{"compound": "α-Ta5Si3", "space_group": "I4/mcm", "experiment": "volume = 15.76 Å³/atom (diffraction)", "method": "r²SCAN", "volume [Å³ per atom]": 16}
{"compound": "Dy4GaSbS9", "space_group": "Aea2", "experiment": "volume = 21.73 Å³/atom (293 K, diffraction)", "method": "MS2", "volume [Å³ per atom]": 22}
{"compound": "Sn2P2Se6", "space_group": "P21/c", "experiment": "volume = 25.23 Å³/atom (diffraction)", "method": "vdW-DF2", "remark": "it relaxed far from the starting structure", "volume [Å³ per atom]": 30}
{"compound": "orthorhombic FO5PbSeV", "space_group": "Pbca, orthorhombic", "experiment": "volume = 14.46 Å³/atom (293 K, diffraction)", "method": "r²SCAN+D3", "volume [Å³ per atom]": 14}
{"compound": "tetragonal Ni3P", "experiment": "volume = 10.98 Å³/atom (diffraction)", "method": "BEEF-vdW", "volume [Å³ per atom]": 11}
{"compound": "orthorhombic Ba2BiInS5", "space_group": "Cmc2_1, orthorhombic", "experiment": "volume = 27.36 Å³/atom (293 K, diffraction)", "method": "PBE+D3", "volume [Å³ per atom]": 27}
{"compound": "rhombohedral B6P", "space_group": "R-3m, rhombohedral", "method": "vdW-DF3-opt2", "volume [Å³ per atom]": 9}
{"compound": "AlCu2Mn Heusler alloy", "experiment": "volume = 13.17 Å³/atom (diffraction)", "method": "RPBE", "volume [Å³ per atom]": 13}
{"compound": "ThO2", "space_group": "Fm-3m", "experiment": "volume = 14.63 Å³/atom (diffraction)", "method": "PET-OMat (a learned potential that was trained on PBE), at its own relaxed structure and not DFT's", "volume [Å³ per atom]": 15}
{"compound": "cubic Laves phase Fe2Lu", "method": "MACE-MPA-0 (a learned potential that was trained on PBE), at its own relaxed structure and not DFT's", "volume [Å³ per atom]": 15}
{"compound": "monoclinic Ba2O11Te2V2", "space_group": "P2_1/m, monoclinic", "experiment": "volume = 16.18 Å³/atom (293 K, diffraction)", "method": "vdW-DF2", "volume [Å³ per atom]": 18}
{"compound": "Ba2TiGe2O8", "space_group": "Cmm2", "experiment": "volume = 15.61 Å³/atom (diffraction)", "method": "RPBE", "volume [Å³ per atom]": 17}
{"compound": "tetragonal BaCuFSe", "space_group": "P4/nmm, tetragonal", "method": "BLYP", "volume [Å³ per atom]": 22}
{"compound": "LaCuOSe", "space_group": "P4/nmm", "experiment": "volume = 18.19 Å³/atom (diffraction)", "method": "r²SCAN0", "volume [Å³ per atom]": 18}
{"compound": "InF3", "space_group": "R-3c", "experiment": "volume = 15.19 Å³/atom (diffraction)", "method": "HSEsol", "volume [Å³ per atom]": 16}
{"compound": "rhombohedral Co3Lu", "space_group": "R-3m, rhombohedral", "method": "MS2", "volume [Å³ per atom]": 14}